Crystal, Symmetry, System, lab value, Theory, Remark, Result
SrZrB2O6, "R-3, rhombohedral", -, -, HSE06, -, calculated minimum vertical gap between the valence and conduction bands 6.52 eV
Al4NiSr, "Pmma, orthorhombic", -, -, r2SCAN, -, volume per atom 19 A^3/atom
ZrK2Te3, "P21/c, monoclinic", -, -, HSE06, -, calculated minimum vertical gap between the valence and conduction bands 0.74 eV; calculated band-gap energy (incl. SOC) 0.63 eV
iron monoarsenide(10-11) surface, "P63/mmc, hexagonal", -, -, r2SCAN, -, surface formation energy 0.7 J/m²
Sr2Sc2B4O11, "P-1, triclinic", -, -, r2SCAN+rVV10, -, D_calc 3.69 g cm⁻³; energy above the lowest-energy combination of other phases 10 meV atom⁻¹; E_coh per atom 6.84 eV atom⁻¹
double perovskite RuGdSr2O6, -, interstitial He, -, r2SCAN, -, He–host binding energy for a single guest atom -1.27 eV; volume occupied by a single inserted He atom 3.8 Å^3; net cell magnetic moment change ΔM for one added He atom 0.00 μB
WScO4, "Cmmm, orthorhombic", -, -, r2SCAN+U, -, D_calc 6.93 g cm⁻³; energy above the lowest-energy combination of other phases -14 meV atom⁻¹
PdBa2Ge3(010) surface, "Fmmm, orthorhombic", slab: large, -, RPBE, -, DFT (RPBE) adsorption energy for H* -0.21 eV; DFT (RPBE) adsorption energy for N* -0.03 eV; RPBE adsorption energy of H relative to that of N -0.187 eV
ZnMnGe(001) surface, "P4/nmm, tetragonal", -, -, r2SCAN, -, work function Φ 4.6 eV
Pb7Ga16CrTe16Se16, C2, -, -, HSEsol, -, D_calc 6.13 g cm⁻³; energy above the lowest-energy combination of other phases 40 meV atom⁻¹
Pd6Si, Cmcm, -, -, r2SCAN, -, D_calc 10.71 g cm⁻³; energy above the lowest-energy combination of other phases 44 meV atom⁻¹; E_coh per atom 4.49 eV atom⁻¹; N(E_F) 0.45 per eV per atom
InBe2Hf2(301) surface, "P4/mbm, tetragonal", -, -, r2SCAN, -, work function Φ 4.0 eV
vysotskite (palladium monosulfide), -, slab: large, -, RPBE, -, CO adsorption energy (RPBE) -1.018 eV
Sn2ZnMgAs4, "I-4, tetragonal", -, -, r2SCAN, -, volume per atom 26 A^3/atom
CuCsO, "Cmcm, orthorhombic", "gap: HSE06, wavelength: 589, thickness: 500", -, r2SCAN, -, calculated Kane energy parameter of the lowest vertical band-to-band transition 0.00 eV
Au3GaN20O56(1-20) surface, "P-1, triclinic", -, -, r2SCAN+rVV10, -, ionization energy 8.0 eV
Mn2BiO5, "Pbam, orthorhombic", -, -, r2SCAN, -, equilibrium morphology flatness 1.09; particle sphericity from the Wulff construction 0.89
AlZn2Hf(112) surface, "P4/mmm, tetragonal", -, -, r2SCAN, -, work function Φ 4.1 eV
GaMgLa, "P-62m, hexagonal", "temperature: 300, doping: 20", -, r2SCAN, -, Fermi surface complexity factor at 300 K for an electron concentration of 10²⁰ cm⁻³ 4.6; p-type Fermi surface complexity factor N_v*K* at 10²⁰ cm⁻³ and 300 K 2.1; two-signed thermoelectric power at T = 300 K 0.0 μV/K
AgPS3, "C2/m, monoclinic", -, -, r2SCAN+rVV10, -, calculated band gap E_g 1.6 eV
Sr3Pd4Sb4, Immm, (121) surface, -, r2SCAN, -, surface formation energy 0.6 J/m²
magnesium zirconium trioxide, "R3c, rhombohedral", -, -, HSE06, -, calculated band gap E_g 6.5 eV
Lu2ZrO5, Cmcm, (110) surface, -, the study of adsorption in HSE06+D4 (starting from r2SCAN's structures), -, energy of adsorption of fluorine from D4-corrected HSE06 1.157 eV
CdPt5As, "P4/mmm, tetragonal", -, -, r2SCAN, -, bulk elastic modulus 205 GPa
Al2Mn3Si3O12, "Ia-3d, cubic", -, static permittivity 7.6 (spessartite garnet), "r2SCAN+U, with HSE06's ε∞", -, ε_s 13
GaSm2Te, "Cmcm, orthorhombic", -, -, r2SCAN, 4f moments left out; the magnetic order is undecided, maximum on-site magnetic moment 0.09 μB; spontaneous magnetization 0.04 T; absolute DOS spin polarization at E_F 8 %; ferromagnetic stabilization energy relative to the lowest competing magnetic order 1 meV per magnetic atom
SnZn8Cd3Te12, "P1, triclinic", -, -, HSEsol, -, calculated band-gap energy (incl. SOC) 1.06 eV; D_calc 5.75 g cm⁻³; energy above the lowest-energy combination of other phases 53 meV atom⁻¹
Li16Tl15Zn16CrS32, P1, -, -, r2SCAN, -, calculated band gap E_g 0.7 eV
Zr2Ir, I4/mcm, -, -, r2SCAN+rVV10, -, volume per atom 20 A^3/atom
In2Ni2Sc(01-11) surface, "P-3m1, trigonal", spin polarisation off, -, r2SCAN, -, surface formation energy 1.4 J/m²
ZnTi2Si4, "Cmcm, orthorhombic", -, -, r2SCAN, -, volume per atom 14 A^3/atom
Tc2Y, "P63/mmc, hexagonal", -, volume 18.43 Å³/atom (diffraction), r2SCAN+rVV10, -, volume per atom 18 A^3/atom